According to DFT (PBEsol), Pb2STe [R-3m] has a mean atomic volume of 29.3 Å3/atom.
According to PBE+D3(BJ), VSeTe [P-6m2] has a mean atomic volume of 21.3 Å3/atom.
According to PBEsol+D3, anti-Ruddlesden–Popper Ba4As2O [I4/mmm] ((100) biaxial strain, ε = +1.6%) has a mean atomic volume of 32.5 Å3/atom.
According to DFT-LDA, ordered In0.5Ga0.5P0.5Sb0.5 [Pmm2] has a mean atomic volume of 26.2 Å3/atom.
At the PET-OMat-S (machine-learned potential) level, Ge5SnN8 [Pm] shows a mean atomic volume of 13.4 Å3/atom.
At the r2SCAN meta-GGA level, ordered Ge0.5Si0.5O2 [P312] shows a mean atomic volume of 16.5 Å3/atom.
At the DFT (PBE) level, Hf3GeO8 [P-43m] ((111) biaxial strain, ε = -1%) shows a mean atomic volume of 10.7 Å3/atom.
At the DFT (PBEsol) level, NiPtGeSi [Pmc2_1] (uniaxial strain ε = +3% along [001]) shows a mean atomic volume of 14.1 Å3/atom.
According to EAM (force field), AlCu2Ni [F-43m] has a mean atomic volume of 13.0 Å3/atom.
At the PBE+D3(BJ) level, MgSnO2 [P4mm] (at a pressure of 4 GPa) shows a mean atomic volume of 15.1 Å3/atom.
According to DFT-LDA, wurtzite AlN [P6_3mc] has a mean atomic volume of 10.3 Å3/atom. Measurements on it find a volume of 10.43 Å³/atom (diffraction).
According to DFT-LDA, Li2AgSb [Cmcm] (+0.8% biaxial strain in the (001) plane) has a mean atomic volume of 19.2 Å3/atom. In experiments on unstrained Li2AgSb (F-43m), the volume is 17.83 Å³/atom (diffraction).